Simulation summary

AsGa4In2P5 (space group R3), N_P center (next to 4 Ga), 1/10 substitution; RS-DDH; calculated largest gap near EF 0.541 eV; calculated electronic gap between occupied and empty levels 0.541 eV
Al2Lu3NSc3 (space group Fmm2); r2SCAN; density of states within about 0.4 eV of the Fermi energy 0.793 states/eV per atom; VRH shear modulus G 53.19 GPa; VRH Young's modulus 130.1 GPa; energy relative to the composition-weighted average of Sc6Al2N and Lu6Al2N in their Fm-3m forms 6.824 meV per atom; Voigt-Reuss-Hill Poisson ratio ν_VRH 0.223; polycrystalline longitudinal sound velocity 4.799 km s⁻¹
MoS2Te2W (space group R3m), Bi_Mo center, 1/4 substitution; rVV10 (remark: doubtful: the moment doesn't fit the electron count, so bands are partly filled on this k-mesh); net spin magnetisation per cell 0.556 μ_B; largest atomic spin magnetic moment 0.083 μ_B
LaS2 (space group Pnma), (100) surface, 8.0 Å film; HISS; VBM depth below vacuum 6.8 eV
ScZrN2 (space group R-3m), (10-10) surface, 9.2 Å film; LDA; WF 4.2 eV
CuGaMn (space group P63/mmc), Au_Cu center, 1/12 substitution; r2SCAN; density of states within about 0.4 eV of the Fermi energy 0.459 states/eV per atom; electron spin polarization in an energy window around EF -41.50 %; net spin magnetisation per cell 41.49 μ_B; largest atomic spin magnetic moment 3.498 μ_B
YScInN3 (space group C2), neutral In vacancy (site 2 of 2), 48-atom cell; HSE06; calculated largest gap near EF 2.683 eV; calculated electronic gap between occupied and empty levels 0.000 eV
Se4Zr3(1 1 0) slab (space group C2/m), 10.4 Å slab; r2SCAN; average nearest-neighbor distance ⟨dNN⟩ 2.637 angstrom; height difference between the highest and lowest nuclei in the film 9.905 angstrom; shortest nearest-neighbor distance 2.562 angstrom
CuScSrTe3 (space group Cmcm); WC (remark: doubtful: it includes the strain energy of another functional's geometry); enthalpy of formation -1.1 eV atom⁻¹
AmCl3 (space group P63/m); PBEsol; lattice parameter a 7.328 angstrom; c-axis lattice parameter 4.119 angstrom; crystallographic density Dx 6.058 g/cm3; average nearest-neighbor distance ⟨dNN⟩ 2.827 angstrom; shortest nearest-neighbor distance 2.827 angstrom; vs measured: a = 7.39, c = 4.234 Å (powder, Debye-Scherrer X-ray diffraction), density 5.78 g/cm³ (hexagonal, 293 K)
Ag5Nb2S8Zn (space group C222), dopants far apart; r2SCAN+D3(BJ)-ATM (remark: doubtful: it includes the strain energy of another functional's geometry); defect pairing energy (negative when pairing is favourable) 0.025 eV
CoO4V(0 0 1) slab (space group C2/m), 17.8 Å slab; PBEsol; surface energy per unit area 0.9 J/m²
Au6GaMg5(0 0 1) slab (space group Immm), 6.9 Å slab; PBEsol; WF 4.1 eV
Ni3RhSe8 (space group P-3m1), freestanding sheet, 2 monolayers; r2SCAN+D3(BJ); average nearest-neighbor distance ⟨dNN⟩ 2.380 angstrom; height difference Δz between the highest and lowest atoms 7.535 angstrom; mean layer spacing 5.003 angstrom
C3N3P2Ti8 (space group P-3m1); vdW-DF-cx (remark: doubtful: it includes the strain energy of another functional's geometry); enthalpy of formation -1.4 eV atom⁻¹
NiRh8(0 0 1) slab (space group I4/mmm), 5.6 Å slab; PBEsol; density of states within about 0.2 eV of the Fermi energy 1.756 states/eV per atom